First-principles data

Task: estimate the PBEsol result for TeO2 in C2.
Answer: mean atomic volume 15 Å3/atom
In the lab, TeO2 (P41212) shows a volume of 14.70 Å³/atom (diffraction).